Simulation summary

Crystal; Symmetry; Case; Functional; Remark; Result; observed
YPb3; No. 221; -; r2SCAN; -; "ρ_calc 10.28 g/cm³; energy relative to the most stable decomposition products 17 meV atom⁻¹; atomisation energy per atom 3.51 eV per atom; density of states at the Fermi level 0.66 per eV per atom"; -
orthorhombic dicalcium silicide; No. 62; -; r2SCAN with independent particles and HSE06's gap; -; "spread of the absorption onset energy E_onset between polarisations 0.49 eV; independent-particle electronic dielectric constant 12.82; photovoltaic efficiency limit for an absorber thickness of 500 nm 10.8 %; abs. coeff. (589 nm) 54.79 per μm"; -
Hf6O2N; No. 162; -; r2SCAN; -; "ρ_calc 13.49 g/cm³; energy relative to the most stable decomposition products 39 meV atom⁻¹; atomisation energy per atom 7.11 eV per atom; density of states at the Fermi level 0.45 per eV per atom"; -
CaIr2O6; P-31m; -; r2SCAN; with a line 81% as strong at 537 cm⁻¹; position of the strongest IR band 584 cm-1; -
Ag2MnSiS4; I-4; (101) surface; r2SCAN; may be polar; γ_surf 0.49 J m-2; -
Nb2In4C5; R-3m; -; r2SCAN, with independent particles; -; "film k at 365 nm 1.94; n (film, λ = 365 nm) 3.13"; -
Ti2HgN; P63/mmc; -; Ziman's formula (on r2SCAN's electron-phonon coupling, with PBEsol's spin-orbit correction); -; phonon-limited (1/ρ)(dρ/dT) at T = 300 K 0.412 % per K; -
Nb2MnB2; No. 127; -; r2SCAN, for the best-conducting or the mean polarisation; above a zero of ε1 at 0.49 eV that is too damped to count; lowest plasmon energy for the most conductive or the average polarisation 22.62 eV; -
LiSc3O4; No. 139; -; r2SCAN, from the optical spectrum; -; Drude plasma frequency 5.10 eV; -
MgHg2Se2S; Cmc21; -; perturbation theory (r2SCAN); -; ε_inf specified in the AMSET settings 7.2; -
K4ZnBi2; No. 20; -; r2SCAN+rVV10; -; formation energy from the elements -0.47 eV per atom; -
Zr5CuBi3; P63/mcm; (0001) surface; r2SCAN; -; work function Φ 3.33 eV; -
orthorhombic MnNiGe; Pnma; -; r2SCAN; -; "shear modulus μ 52 GPa; elastic modulus (E) 137 GPa"; -
TlNb6Te3S5; No. 174; -; r2SCAN+rVV10; -; "width of the energy window where the principal components of Re ε differ in sign 0.28 eV; CIELAB chroma 4; color coordinate L* 72; color coordinate a* 2; yellowness (b*) 3.6; smallest principal plasma frequency ħω_p 0.62 eV"; -
barium disulfide (BaS2); No. 15; (10-1)-oriented surface; r2SCAN+rVV10; -; IP 5.02 eV; -
Ca2Ir2Si2B; No. 12; -; r2SCAN; -; "shear modulus μ 61.1 GPa; elastic modulus (E) 153 GPa"; -
La3ScO6 (21-31) surface; No. 148; -; r2SCAN; -; γ_surf 0.99 J m-2; -
G-lanthanum disilicate; No. 14; -; r2SCAN; -; atomic volume 14.3 Å3/atom; La2Si2O7 (P-1): volume 13.17 Å³/atom (diffraction)
MgHgTe2; No. 122; temperature: 300; r2SCAN; -; "lattice contribution to the thermal conductivity at 300 K, maximized over direction (Boltzmann equation, r2SCAN functional) 0.80 W/(m K); average LTC at 300 K excluding isotope scattering, from r2SCAN Boltzmann transport calculations 0.80 W/(m K); four-phonon contribution to the total scattering rate of heat-carrying phonons at 300 K (BTE, r2SCAN) 31.4 %; Λ at κ_cum/κ_L = 0.5 (r2SCAN phonon BTE, 300 K) 48.3 nm; κ_L along a at 300 K (BTE, r2SCAN) 0.79 W/(m K); b-axis κ_l at T = 300 K obtained by solving the BTE with the r²SCAN functional 0.79 W/(m K)"; -
Sc3P2S; No. 71; -; r2SCAN; -; room-temperature resistivity 13.9 μΩ-cm; -
DyAl3(BO3)4; R32; (11-23) surface; r2SCAN; -; γ_surf 1.34 J m-2; -
Al7BN8; No. 8; -; an optimally tuned hybrid; -; theoretical E_gap 5.85 eV; -
ScB3O6 (100) surface; No. 5; -; r2SCAN+rVV10; -; γ_surf 0.82 J m-2; -
Mg2ZnS3; No. 36; temperature: 300; r2SCAN+rVV10; -; r2SCAN BTE lattice thermal conductivity along c at 300 K 15.63 W/(m K); -